First-principles data

According to PBEsol, harmonic, Zr2BeGeTe (space group P-6m2) (element: Ge) has a lowest Γ-point optical phonon frequency (PBEsol, negative if imaginary) of 138 cm-1, a PBEsol maximum zone-center phonon frequency without the nonanalytic term of 612 cm-1, a lowest phonon frequency at cell-doubling q-points (PBEsol, negative if imaginary) of 87 cm-1, a most negative imaginary-mode wavenumber calculated with the PBEsol functional (0 if none) of 0 cm-1, a maximum phonon frequency (PBEsol) of 645 cm-1 and a PBEsol mean phonon frequency ⟨ω⟩ of 241 cm-1.

According to PBEsol, harmonic, Co5CdIn10 (space group P2/m) has a lowest Γ-point optical phonon frequency (PBEsol, negative if imaginary) of 27 cm-1, a PBEsol maximum zone-center phonon frequency without the nonanalytic term of 264 cm-1, a lowest phonon frequency at cell-doubling q-points (PBEsol, negative if imaginary) of 29 cm-1, a most negative imaginary-mode wavenumber calculated with the PBEsol functional (0 if none) of 0 cm-1, a maximum phonon frequency (PBEsol) of 270 cm-1 and a PBEsol mean phonon frequency ⟨ω⟩ of 132 cm-1.

Measurements on NbTe2 (monoclinic distorted 1T, C2/m) find a highest zone-centre phonon of 254.1 cm⁻¹ (Raman spectroscopy). At the PBEsol, harmonic level, 1T-NbTe2 (space group P-3m1) shows a lowest Γ-point optical phonon frequency (PBEsol, negative if imaginary) of 111 cm-1, a PBEsol maximum zone-center phonon frequency without the nonanalytic term of 260 cm-1, a lowest phonon frequency at cell-doubling q-points (PBEsol, negative if imaginary) of 29 cm-1, a most negative imaginary-mode wavenumber calculated with the PBEsol functional (0 if none) of -56 cm-1 and a maximum phonon frequency (PBEsol) of 260 cm-1.